DFT results

Calculations on CH4N2O (P21212) with HSE12s+SOC yield a calculated minimum direct band gap of 7.123 eV and a m$_{h}$* (harmonic average over directions) of 2.875 m₀.
With N12, we obtain for B20 CrGe (P213) (+1.5% uniaxial strain along [111]) a magnetic moment per atom of 0.35 Bohr magnetons per atom.
Calculations on Ag2CdGeTe3S (Cm) (Cm order with 67% unlike pairs) with TPSSh (remark: doubtful: it includes the strain energy of another functional's geometry) yield an energy relative to the P1 ordering with 67% unlike pairs of 7.283 meV atom⁻¹.
Calculations on GaZn$_{2}$AgO$_{4}$ (Ama2, #40) with r2SCAN+rVV10 (remark: doubtful: it includes the strain energy of another functional's geometry) yield a heat of formation of -1.46 eV/atom.
With vdW-DF3-opt2, we obtain for InSbSe$_{2}$Te (P3m1, #156) (remark: doubtful: the gap is so narrow that the bands may be crossed or inverted) a calculated bandgap of 0.02 eV.
With r²SCAN, we obtain for beta-GaAgO$_{2}$ (+1% biaxial strain parallel to (100)) a CBM effective mass of 0.22 m₀.
When Pd3GdB (Pm-3m) is measured, the volume is 14.25 Å³/atom (diffraction). With HISS, we obtain for Pd$_{3}$GdB (Pm-3m, #221) an average volume per atom of 16.0 Å³ per atom.
With GGA-PBEsol, we obtain for PbZnCu$_{2}$Se$_{3}$Te (Cm, #8) a density of 6.419 g/cm³, an average nearest-neighbour interatomic distance of 2.457 Å, a unit cell dimension a of 8.277 Å, a cell length b of 8.271 Å, a unit-cell parameter c of 7.095 Å and an angle β between the conventional lattice vectors a and c of 125.5 °.
With MS1, we obtain for SnBr$_{2}$I$_{2}$ (C2/c, #15) (at 1 GPa) a calculated bandgap of 2.33 eV.
Calculations on Sb$_{4}$S$_{3}$ (R-3m, #166) with r2SCAN+D3(BJ) yield a density of states within about 0.4 eV of the Fermi energy of 0.095 states/eV per atom.
Calculations on Cu$_{4}$SrBa$_{3}$O$_{8}$ (Cm, #8) with rSCAN (remark: doubtful: it includes the strain energy of another functional's geometry) yield a heat of formation of -1.88 eV/atom.
Calculations on RuCu2Al3 (P-3m1) with GGA-PBEsol yield an average volume per atom of 13.0 Å³ per atom.
With GW (G₀W₀@HSE06), we obtain for ScGe2SbTe5 (P3m1) (at 2 GPa) (remark: doubtful) a calculated bandgap of 0.49 eV.
With DFT-LDA, we obtain for Pt7Pb (Fm-3m) a density of states within about 0.2 eV of the Fermi energy of 1.177 states/eV per atom.
Calculations on UK$_{2}$O$_{4}$ (I4/mmm, #139) with GGA-PBEsol yield a total (electronic + ionic) dielectric constant of 12.9.
With r2SCAN+rVV10, we obtain for WTe$_{3}$ (Cmcm, #63) (shear strain of +5.4% between the [001] and [100] directions) a density of states within about 0.2 eV of the Fermi energy of 0.370 states/eV per atom, a strain energy of 14.42 meV atom⁻¹ and a shear component of the stress tensor of 3.298 GPa.